Simulation summary

zircon-type ScPO4 (space group I41/amd) / optB86b-vdW / theoretical energy band gap 4.65 eV [expt.: optical gap 7.5 eV (powder, exciton peak in VUV luminescence excitation spectrum)]
L21 Ni2VGa / RPBE / volume per atom 12.5 Å³/atom [expt.: volume 12.23 Å³/atom (diffraction)]
GdCd4O(BO3)3 (space group Cm) / r²SCAN / local spin moment on Gd 6.66 μB
Cs2CdGe3S8 (space group P212121, no. 19) / vdW-DF3-opt2 / heat of formation -0.74 eV/atom